Computed values

When ScLaO₃ (#156) (at 8 GPa) is calculated with PBE (remark: doubtful), the hole effective mass mh* harmonically averaged over directions is 2.127 m0. When wurtzite GaAs (#186) is calculated with MACE-MPA-0 (machine-learned potential), the Voigt–Reuss–Hill shear modulus is 31.75 GPa, the polycrystalline Young's modulus (Hill) is 82.06 GPa, the elastic stiffness constant C11 is 110.8 GPa, the elastic stiffness constant C12 is 50.31 GPa, the elastic stiffness constant C13 is 32.57 GPa and the elastic stiffness constant C33 is 140.6 GPa. Experiment gives GaAs (F-43m) a shear modulus of 46.6 GPa and a Young's modulus of 119 GPa (single crystal). We ran RPBE on AlGa₂YN₄ (#6) (remark: doubtful: it includes the strain energy of another functional's geometry) and found that its ΔHf is -0.59 eV atom⁻¹. We ran PBEsol on LiAgSe (#123) (on the lattice of InLiSe) and found that its density of states N(E) averaged over approximately EF ± 0.2 eV is 0.353 states/eV per atom and its mean magnitude of the group velocity on the Fermi surface is 5.110 10⁵ m/s.